Calculated properties

formula; symmetry; case; theory; result; experiment
LiFeNbO4; Imma; +3% shear strain between [100] and [010]; PBE; "maximum local spin moment 3.614 μB; energy difference ΔE with respect to the unstrained lattice 0.918 meV atom⁻¹; shear stress σs 0.845 GPa"; -
β-disilver telluride; P21/c, no. 14; -; r2SCAN; "lattice parameter along the a axis 7.990 Å; cell length b 4.500 Å; c-axis lattice parameter 9.054 Å; D_calc 8.246 g cm⁻³; ⟨dNN⟩ 2.865 Å; conventional unit cell angle β 121.8 deg"; a = 8.162, b = 4.467, c = 8.973 Å (monoclinic beta phase, P21/c setting, on the paper's own axes), density 8.4 g/cm³ (hessite, calculated from X-ray cell)